Computed values

When GeZn$_2$PAs (No. 99) is calculated with DFT (PBE), the atomic volume is 20.8 Å^3/atom.

When WO$_3$ (No. 221) (+2.4% biaxial strain parallel to (001)) is calculated with DFT (LDA), the atomic volume is 14.0 Å^3/atom. Experimentally, unstrained WO3 (P21/c) has a volume of 13.22 Å³/atom (diffraction).

When rock-salt CsI is calculated with DFT (PBEsol), the atomic volume is 55.9 Å^3/atom. When CsI (Pm-3m) is measured, the volume is 47.62 Å³/atom (diffraction).

When LaFeSi (No. 129) (-0.5% [110] uniaxial strain) is calculated with DFT (PBEsol), the atomic volume is 19.1 Å^3/atom.

When In$_5$P$_3$As$_2$ (No. 119) is calculated with DFT (PBEsol), the atomic volume is 26.5 Å^3/atom.

We ran DFT (PBEsol) on TaAs (No. 194) and found that its atomic volume is 17.0 Å^3/atom.

When rock-salt KH is calculated with DFT (r2SCAN), the atomic volume is 22.6 Å^3/atom. Measurements on it find a volume of 23.15 Å³/atom (diffraction).

When SrCoSO$_2$ (No. 123) is calculated with DFT (LDA), the atomic volume is 13.3 Å^3/atom.

We ran DFT (PBEsol) on Co$_5$Pt$_3$Pd$_2$ (No. 10) (opposite spins on successive (010) layers) and found that its atomic volume is 12.8 Å^3/atom.

When CoZnOS (No. 156) (-2.4% biaxial strain parallel to (0001)) is calculated with DFT (PBEsol), the atomic volume is 14.2 Å^3/atom.

When Cr3Si-type V$_3$Ge is calculated with PET-OMAD-S (machine-learned potential), the atomic volume is 13.0 Å^3/atom. When it is measured, the volume is 13.61 Å³/atom (diffraction).

We ran PET-OMat-S (machine-learned potential) on zinc-blende CdSe (F-43m) and found that its atomic volume is 29.9 Å^3/atom. As measured, CdSe (P63mc) has a volume of 28.05 Å³/atom (diffraction).

We ran DFT (PBEsol) on Mg$_2$STe (No. 8) and found that its atomic volume is 27.4 Å^3/atom.

When Na$_4$AgF$_3$Br$_2$ (No. 71) (+2% [010] uniaxial strain) is calculated with DFT (PBEsol), the atomic volume is 18.5 Å^3/atom.

We ran GFN1-xTB (tight binding) on RePt9 (P-6m2) (remark: doubtful: it relaxed to a cell whose proportions differ from the given one's by over 8%) and found that its atomic volume is 17.4 Å^3/atom.

When MnFeF4 (P-4m2) is calculated with PBE+U, the atomic volume is 12.1 Å^3/atom.

We ran DFT (PBE) on Hf2ZrSnO8 (R3m) and found that its atomic volume is 11.2 Å^3/atom.

We ran PET-OMat-S (machine-learned potential) on LiBaB$_3$S$_6$ (No. 9) (+3% biaxial strain parallel to (001)) and found that its atomic volume is 24.0 Å^3/atom. Experimentally, unstrained LiBaB3S6 (Cc) has a volume of 22.00 Å³/atom (diffraction).

We ran PET-MAD-S 1.6 (machine-learned potential) on Ta$_4$WTi$_2$C$_7$ (No. 8) and found that its atomic volume is 10.7 Å^3/atom.

When InGaSeTe (No. 46) is calculated with DFT (r2SCAN), the atomic volume is 28.6 Å^3/atom.

When C$_5$Si (No. 156) (-1.5% biaxial strain parallel to (0001)) is calculated with DFT (r2SCAN), the atomic volume is 7.1 Å^3/atom.

We ran DFT (PBEsol) on NbV3O8 (Pmmm) and found that its atomic volume is 10.2 Å^3/atom.

We ran DFT (PBEsol) on CeIr$_5$ (No. 191) (external pressure of 20 GPa) and found that its atomic volume is 16.0 Å^3/atom. Experiment gives CeIr5 (P6/mmm) at ambient pressure a volume of 17.43 Å³/atom (diffraction).

We ran r2SCAN+D3(BJ) on BeBrCl (No. 46) (-1% [001] uniaxial strain) and found that its atomic volume is 24.1 Å^3/atom.

When Cu (Fm-3m) is calculated with RPBE, the atomic volume is 12.4 Å^3/atom. In the lab, it shows a volume of 11.79 Å³/atom (293 K, diffraction).

We ran DFT (LDA) on wurtzite InP and found that its atomic volume is 25.1 Å^3/atom. Experiment gives InP (F-43m) a volume of 25.27 Å³/atom (diffraction).

We ran CHGNet 0.3.0 (machine-learned potential) on AuSbSSe (No. 38) and found that its atomic volume is 22.5 Å^3/atom.

We ran DFT (PBE) on MoTi$_4$V$_2$N$_7$ (No. 160) and found that its atomic volume is 9.4 Å^3/atom.

When RuSi$_2$ (No. 225) is calculated with LDA+SOC, the atomic volume is 14.6 Å^3/atom.

When HfSiC$_2$ (No. 186) (+1.5% biaxial strain parallel to (10-10)) is calculated with DFT (r2SCAN), the atomic volume is 13.4 Å^3/atom.

When Hg3Sb (Pmmm) is calculated with DFT (PBEsol), the atomic volume is 24.4 Å^3/atom.

We ran Stillinger-Weber (force field) on Hg3Zn2Se2Te3 (R3m) and found that its atomic volume is 29.0 Å^3/atom.